DFT results

DFT (r2SCAN) run on rubidium hydrosulfide (P2₁/m), under biaxial strain of -1.5% in the (010) plane finished: average volume per atom = 26.1 Å^3/atom
DFT (PBEsol) run on HgZn₂Se₃ (Cc) finished: average volume per atom = 24.3 Å^3/atom
PET-OMAD-S (machine-learned potential) run on LaRhSi₂ (R3̄m) finished: average volume per atom = 18.7 Å^3/atom
DFT (LDA) run on ordered Cd₀.₅Mg₀.₅Te (P4/mmm) finished: average volume per atom = 25.7 Å^3/atom
DFT (PBEsol) run on Sr₂Bi₂S₅ (C2/m) finished: average volume per atom = 27.8 Å^3/atom
DFT (r2SCAN) run on magnesium cyanamide (Pnma) finished: average volume per atom = 10.6 Å^3/atom
HSE12s run on ScZr₄Mg (Cmmm) finished: average volume per atom = 23.9 Å^3/atom
DFT (r2SCAN) run on Ti₃PtZn₂ (P4mm) finished: average volume per atom = 15.5 Å^3/atom
DFT (r2SCAN) run on La₅Te (P4/mmm) finished: average volume per atom = 35.8 Å^3/atom
TM run on Sc3Pd2Ga3Si (P-62m) finished: average volume per atom = 17.0 Å^3/atom
MACE-MPA-0 (machine-learned potential) run on K3BAs2 (C2/c) finished: average volume per atom = 31.0 Å^3/atom
DFT (r2SCAN) run on MgPtCuGa (F4̄3m) finished: average volume per atom = 14.5 Å^3/atom
r2SCAN-L run on Cu₂Ga₃ (P3̄m1) finished: average volume per atom = 15.3 Å^3/atom
DFT (r2SCAN) run on BaAg₂SnTe₄ (I222) finished: average volume per atom = 34.9 Å^3/atom
vdW-DF-cx run on LiAgGa₂Se₃Te (P1) finished: average volume per atom = 26.0 Å^3/atom
mBEEF run on Rb₂PdHg₂Cl₈ (C2/m) finished: average volume per atom = 30.6 Å^3/atom; vs observed: volume = 27.85 Å³/atom (diffraction)